Computed values

Task: estimate the DD-RSH-CAM with spin-orbit coupling result for defect chalcopyrite HgGa2S4 (I-4).
Answer: theoretical DD-RSH-CAM minimum direct gap minus fundamental gap 0.00 eV

Task: estimate the PBEsol+DMFT at 600 K with a fixed double counting, paramagnetic result for ZrVCrIn (No. 216) (double counting: fixed, kelvin: 600).
Answer: DMFT gap in the paramagnetic phase 0.0 eV, maximum single-axis long-lived local moment of the paramagnetic phase from DMFT 3.2 μB and largest DMFT instantaneous local moment m_inst along the spin quantisation axis 3.56 μB

Q: What does DFT (PBE) give for BaTe (No. 194)?
A: The formation energy from the elements is -1.79 eV/atom.
Measurements on BaTe (Fm-3m) find a formation enthalpy of -269.6 kJ/mol.

Task: estimate the r2SCAN+U result for Ni2MoO4 (Cmmm).
Answer: formation energy from the elements -1.40 eV/atom

Task: estimate the r2SCAN+rVV10 result for K2PdCl5 (P4/mmm) (no spin).
Answer: mean atomic volume 26.8 Å³ per atom

Task: estimate the r2SCAN+U fit to orders, Monte Carlo result for KNiCoF6 (No. 131) (transition: Néel).
Answer: T_N (fit to magnetic configurations) 371 K

Q: What does r2SCAN+U give for CuFeF6 (R-3)?
A: The maximum local magnetic moment is 4.01 μB, the magnetic polarization J is 0.37 T and the energetic preference for ferromagnetism over the lowest-lying alternative ordering is 65.3 meV per magnetic atom.

Q: What does r2SCAN+U give for CdV2O4 (I41/a)?
A: The theoretical density is 5.59 g/cm³ and the energy above the lowest-energy combination of other phases is -22 meV atom⁻¹.
When CdV2O4 (Fd-3m) is measured, the density is 5500 kg/m³.

Q: What does DFT (r2SCAN) give for MgSiF6 (Fm-3m)?
A: The mean atomic volume is 12.2 Å³ per atom.

Task: estimate the DFT (r2SCAN) result for Gd2Ir3PtSi4 (No. 115).
Answer: shear modulus G 102 GPa and Young modulus 256 GPa

Task: estimate the DFT (PBEsol) result for Sc2TiIr5B2 (No. 127).
Answer: theoretical energy band gap 0.00 eV

Q: What does DFT (r2SCAN) give for Fe3Cr5S12 (P-1)?
A: The net magnetization is 0.50 μ_B/atom.

Task: estimate the DFT (r2SCAN) result for Rb3CrS4 (No. 42).
Answer: mean atomic volume 31.1 Å³ per atom

Q: What does hybrid DFT (HSE06) give for Lu2MgZrO6 (No. 14)?
A: The theoretical smallest direct band-gap energy E_g,dir is 6.62 eV and the theoretical density is 7.82 g/cm³.

Q: What does DD-r2SCANH with spin-orbit coupling give for Cs2AsF5 (No. 107)?
A: The E_g^dir − E_g (DD-r2SCANH) is 0.03 eV.

Task: estimate the hybrid DFT (HSE06) result for orthorhombic SiSe2.
Answer: theoretical energy band gap 2.63 eV
Measurements on SiSe2 (phase not stated) find a band gap of 2.4 eV.

Q: What does r2SCAN+rVV10 give for LaRhTe (No. 216)?
A: The shear modulus G is 35 GPa and the Young modulus is 94 GPa.

Task: estimate the r2SCAN+rVV10 result for La6NiBr10 (No. 2).
Answer: formation energy from the elements -1.85 eV/atom

Task: estimate the hybrid DFT (HSE06) result for LiOsWO6 (No. 102).
Answer: HSE06 band gap 1.86 eV

Q: What does DFT (r2SCAN) give for LaNi2Rh3H6 (No. 156)?
A: The formation energy from the elements is -0.29 eV/atom.

Q: What does DFT (PBE) give for TiO2 (No. 62)?
A: The mean atomic volume is 17.0 Å³ per atom.
Experimentally, TiO2 (P42/mnm) has a volume of 10.41 Å³/atom (diffraction).

Q: What does hybrid DFT (HSE06) give for BaSrSF2 (No. 156)?
A: The mean atomic volume is 22.9 Å³ per atom.

Q: What does DFT (r2SCAN) give for RbNaCrN2 (No. 2)?
A: The maximum local magnetic moment is 1.22 μB, the magnetic polarization J is 0.00 T and the energetic preference for ferromagnetism over the lowest-lying alternative ordering is -126 meV per magnetic atom.

Q: What does DFT (r2SCAN) give for ThCo5 (P6/mmm)?
A: The theoretical density is 10.32 g/cm³, the atomization energy per atom is 4.96 eV/atom and the N(E_F) is 0.92 per eV per atom.